{"compound": "Cd3Y3AgCuZn", "space_group": "No. 174", "method": "optB88-vdW", "N(E) within ~0.2 eV of E_F [states/eV per atom]": 0.791}
{"compound": "LiHg2InSe2S2", "space_group": "No. 81", "system": "(001)-plane biaxial strain: +2%, cell clamped out of plane", "method": "DFT (r2SCAN)", "calculated E_g [eV]": 0.95}
{"compound": "HfTa2Fe3", "space_group": "P4/mmm", "method": "hybrid DFT (HSE06)", "net magnetization [μ_B/atom]": 0.62}
{"compound": "PtAu2Fe4", "space_group": "No. 65", "method": "DFT (PBEsol)", "lattice parameter a [angstrom]": 2.909, "lattice parameter b [angstrom]": 23.46, "lattice constant c [angstrom]": 2.850, "ρ [g/cm³]": 13.87, "mean NN distance [angstrom]": 2.515}
{"compound": "Cu3Te6BrCl2", "space_group": "No. 1", "method": "MN12-SX", "calculated E_g [eV]": 0.00}
{"compound": "CoPtIr2Si5", "space_group": "No. 156", "method": "RPA@r²SCAN", "formation energy [eV atom⁻¹]": -0.32}
{"compound": "FeCo3Pt", "space_group": "No. 11", "method": "DFT (PBEsol)", "formation energy [eV atom⁻¹]": -0.03}
{"compound": "Cr3Pt13", "space_group": "No. 38", "method": "HISS", "remark": "not the ground state", "N(E) within ~0.4 eV of E_F [states/eV per atom]": 0.573, "spin polarisation in the vicinity of the Fermi level [%]": 16.49, "max. atomic spin moment m_s [μ_B]": 3.437}
{"compound": "AlGaTe2", "space_group": "Cm", "method": "rVV10", "hole eff. mass (directional harmonic avg.) [m_e]": 0.169, "VRH shear modulus G [GPa]": 14.74, "E_VRH [GPa]": 37.19, "isotropic Poisson ratio (VRH)": 0.261}
{"compound": "LiMgAl4", "space_group": "F-43m", "method": "DFT-LDA", "remark": "doubtful", "N(E) within ~0.2 eV of E_F [states/eV per atom]": 0.563}
{"compound": "Mn4NiGa5", "space_group": "No. 123", "system": "in the Mn4NiAl5 lattice", "method": "DFT (r2SCAN)", "N(E) within ~0.2 eV of E_F [states/eV per atom]": 0.498, "spin polarisation in the vicinity of the Fermi level [%]": 1.55, "max. atomic spin moment m_s [μ_B]": 3.057}
{"compound": "Sc2Fe2Ge3", "space_group": "No. 63", "method": "r²SCAN+rVV10", "N(E) within ~0.4 eV of E_F [states/eV per atom]": 0.553, "spin polarisation in the vicinity of the Fermi level [%]": -29.34, "max. atomic spin moment m_s [μ_B]": 2.656}
{"compound": "ZnTaNi2", "space_group": "No. 123", "system": "in the MgTaNi2 lattice", "method": "DFT (r2SCAN)", "mean NN distance [angstrom]": 2.639, "average distance from the Zn site to its 14 nearest neighbors [angstrom]": 2.908}
{"compound": "C26H12Te8", "space_group": "No. 2", "method": "HSE06+D3(BJ)", "calculated E_g [eV]": 1.85}
{"compound": "Mo3SSe5", "space_group": "No. 8", "system": "(001) in-plane biaxial strain of +0.75%", "method": "HSE06+D3(BJ)", "calculated E_g [eV]": 1.43}
{"compound": "Ni4Au3", "space_group": "I4/mmm", "method": "DFT (r2SCAN)", "remark": "doubtful", "VRH shear modulus G [GPa]": 41.51, "E_VRH [GPa]": 115.4, "stiffness matrix element C11 [GPa]": 241.3, "stiffness matrix element C12 [GPa]": 144.1, "stiffness matrix element C13 [GPa]": 161.3, "stiffness matrix element C33 [GPa]": 176.8}
{"compound": "face-centered cubic Ti", "method": "CHGNet 0.3.0 (machine-learned potential)", "bulk modulus [GPa]": 83, "measured": "Ti (P63/mmc): bulk modulus = 105.1 GPa (isothermal)"}
{"compound": "NbIrGa5", "space_group": "No. 123", "system": "pressurized to 5 GPa", "method": "hybrid DFT (HSE06)", "calculated E_g [eV]": 0.00}
{"compound": "CaMg2CdTe3Se", "space_group": "P1", "method": "PET-OMat-S (machine-learned potential)", "bulk modulus [GPa]": 23}
{"compound": "Cs2PbZn2S4", "space_group": "No. 12", "system": "(001) in-plane biaxial strain of +0.8%", "method": "r²SCAN-L", "average volume per atom [Å³/atom]": 28.0}
{"compound": "In5GaAs4Sb2", "space_group": "No. 25", "method": "PET-MAD-S 1.6 (machine-learned potential)", "elastic Debye temperature θ_D [K]": 228.1}
{"compound": "VSn4Te10", "space_group": "P-3m1", "method": "TASK", "net magnetization [μ_B/atom]": 0.13}
{"compound": "LuSb2O4Cl", "space_group": "No. 123", "method": "DFT (PBEsol)", "remark": "doubtful", "average high-frequency dielectric constant": 6.346, "direction-averaged n(0)": 2.519}
{"compound": "LaScWO6", "space_group": "No. 149", "system": "in the LaAlWO6 lattice", "method": "evGW@r²SCAN", "calculated E_g [eV]": 5.90}
{"compound": "CdSnCl6", "space_group": "No. 148", "method": "DFT (r2SCAN)", "average volume per atom [Å³/atom]": 25.0}
{"compound": "MgCdSe2", "space_group": "Amm2", "system": "+1% biaxial strain in the (100) plane", "method": "SOGGA", "median optical transition energy E_med [eV]": 5.291, "elastic strain energy [meV/atom]": 0.400, "⟨σ_∥⟩ (tension positive) [GPa]": 0.332}
{"compound": "La2Zr2O7", "space_group": "No. 12", "system": "(001) in-plane biaxial strain of +3%", "method": "DFT (PBEsol)", "electron effective mass [m_e]": 0.54}
{"compound": "Rb2PdH6", "space_group": "No. 225", "system": "(001) in-plane biaxial strain of +1%", "method": "PBEsol0", "calculated E_g [eV]": 5.17}
{"compound": "MgV2O4", "space_group": "I41/amd", "method": "SevenNet-0 (machine-learned potential)", "average volume per atom [Å³/atom]": 11.2, "measured": "MgV2O4 (Fd-3m): volume = 10.66 Å³/atom (diffraction)"}
{"compound": "TiNbC", "space_group": "No. 156", "system": "50% unlike-species pairs, P3m1 ordering", "method": "HISS", "remark": "doubtful: it includes the strain energy of another functional's geometry", "E_rel (reference: P-3m1 ordering, 12% unlike pairs) [meV/atom]": 20.35}
{"compound": "CaPbY4O8", "space_group": "F-43m", "method": "MS1", "formation energy [eV atom⁻¹]": -3.22}
{"compound": "Lu3PtAu2", "space_group": "No. 123", "method": "hybrid DFT (HSE06)", "remark": "without LO-TO splitting", "maximum zone-center phonon frequency (no LO-TO splitting) [cm-1]": 133}